We ran diffusion Monte Carlo on cohesion (with LDA's fixed nodes) on Mg3BN3 (space group P63/mmc) and found that its cohesive energy E_coh from diffusion quantum Monte Carlo is 4.65 eV per atom. We ran BEEF-vdW on YRuB2 (space group Pnma) (compare: mixture) and found that its DFT formation energy E_form (BEEF-vdW) is -0.602 eV per atom, its BEEF-vdW ensemble spread in E_form is 0.058 eV per atom, its uncertainty in the energy above the competing-phase mixture is 54 meV/atom and its fraction of ensemble samples in which its formation from the competing phases is energetically favourable is 63 %. We ran r2SCAN meta-GGA on a (12-30) slab of Sr3IrN3 (space group P6_3/m) and found that its work function Φ is 2.7 eV. We ran r2SCAN+U+rVV10 on Gd3CuO6 (space group R-3) and found that its shear modulus μ is 44 GPa and its Young's modulus of elasticity is 120 GPa. We ran r2SCAN meta-GGA on LaSnBi (space group Cmcm) and found that its density is 8.17 g/cm³, its energy relative to competing phases is 38 meV/atom, its energy of cohesion is 3.99 eV per atom and its DOS at the Fermi level is 0.34 per eV per atom. In the lab, Na2H2P2O7(H2O)6 (phase not stated) shows a formation enthalpy of -1085.5 kcal/mol, or -1.5184 eV/atom (298 K). We ran HSE06+D3 on Na2H2P2O7·6H2O (space group C2/c) and found that its formation energy is -1.5 eV per atom. We ran r2SCAN+DMFT at 600 K, paramagnetic on Na5Ni9O16 (space group P2/m) and found that its largest equal-time local moment ⟨m_z²⟩^(1/2) from dynamical mean-field theory (DMFT) is 1.91 μ_B and its maximum single-axis long-lived local moment of the paramagnetic phase from DMFT is 1.87 μ_B. We ran r2SCAN meta-GGA on BaBeSiO4 (space group Cm) and found that its net spin moment is 0.0 μB/atom. We ran r2SCAN meta-GGA on KSbO3 (space group R-3) and found that its density is 4.50 g/cm³, its energy relative to competing phases is 6 meV/atom and its energy of cohesion is 4.16 eV per atom. When CdSeO4 (space group F-43m) is calculated with r2SCAN meta-GGA, the density is 2.60 g/cm³, the energy relative to competing phases is 194 meV/atom and the energy of cohesion is 3.29 eV per atom. When TiRu5Si4 (space group P4/mmm) is calculated with r2SCAN meta-GGA, the formation energy is -0.7 eV per atom. Measurements on Ca2BeSi2O7 (P-421m) find a volume of 11.50 Å³/atom (diffraction). We ran r2SCAN meta-GGA on gugiaite (Ca2BeSi2O7) and found that its mean atomic volume is 11 Å³/atom. We ran r2SCAN meta-GGA on a (21-32) slab of K3I2Br (space group P-3m1) and found that its surface energy γ is 0.2 J/m². We ran r2SCAN+rVV10 on Rb2SiCl6 (space group Fm-3m) and found that its mean atomic volume is 26 Å³/atom. We ran r2SCAN meta-GGA on a (110) slab of YMn2B6 (space group Immm) and found that its work function Φ is 3.8 eV. As measured, CoSbS (Pbca) has a density of 7.1 g/cm³ (paracostibite, X-ray density from cell). When CoSbS (space group Pbca) is calculated with r2SCAN+rVV10, the density is 7.09 g/cm³, the energy relative to competing phases is -28 meV/atom and the energy of cohesion is 4.03 eV per atom. When Ni(NH3)2C2O4 (space group C2/m) is calculated with the RPA on the spins' coupling (on r2SCAN+U's orbitals), the RPA energy gain of ferromagnetic over antiparallel alignment is -7 meV per magnetic atom. We ran r2SCAN+rVV10 on Ga4Sb3P (space group P-43m) and found that its net spin moment is 0.0 μB/atom. We ran r2SCAN meta-GGA on KLi2Cu3As2 (space group R-3m) and found that its shear modulus μ is 19.5 GPa and its Young's modulus of elasticity is 47 GPa. We ran DFT (PBEsol) on a (001) slab of Y3Ni3Ga8 (space group Cm) (no spin) and found that its surface energy γ is 1.3 J/m². We ran r2SCAN meta-GGA on CaNi2SiP (space group P4/nmm) and found that its mean atomic volume is 14 Å³/atom. We ran r2SCAN meta-GGA on Ti6C3O2 (space group C2/m) and found that its formation energy is -1.7 eV per atom. When Sr2FePtO6 (space group R-3) is calculated with HSE06 hybrid DFT (remark: the magnetic order is undecided), the maximum magnetic moment on an individual atom is 3.98 μ_B, the magnetisation μ0M is 0.10 T and the energy of the lowest non-ferromagnetic order relative to the ferromagnetic state is -1 meV per magnetic atom. We ran r2SCAN meta-GGA on the (331) surface of MnNi7 (space group Fm-3m) and found that its surface energy γ is 2.4 J/m². When a (10-10) slab of Rb2LiAlH6 (space group P-3m1) is calculated with r2SCAN meta-GGA, the surface energy γ is 0.2 J/m². When Mg2SnGeP4 (space group I-4) is calculated with HSE06 hybrid DFT, the theoretical direct gap Eg^dir is 2.27 eV. When FeCo3Ni3 (space group P6_3/m) is calculated with r2SCAN meta-GGA, the density is 9.05 g/cm³, the energy relative to competing phases is 31 meV/atom, the energy of cohesion is 4.72 eV per atom and the DOS at the Fermi level is 0.58 per eV per atom. We ran r2SCAN+U on Sr5V3O13 (space group P6_3/m) and found that its density is 4.06 g/cm³ and its energy relative to competing phases is 20 meV/atom. When cubic perovskite KCaCl3 is calculated with r2SCAN+rVV10, the shear modulus μ is 14 GPa and the Young's modulus of elasticity is 37 GPa. We ran r2SCAN meta-GGA on FeCoPt2 (space group P4/mmm) and found that its net spin moment is 1.5 μB/atom. When TiNiGe (space group Pnma) is calculated with r2SCAN meta-GGA, the net spin moment is 0.0 μB/atom. When calcite-type AlBO3 (space group R-3c) is calculated with HSE06 hybrid DFT, the theoretical direct gap Eg^dir is 8.05 eV.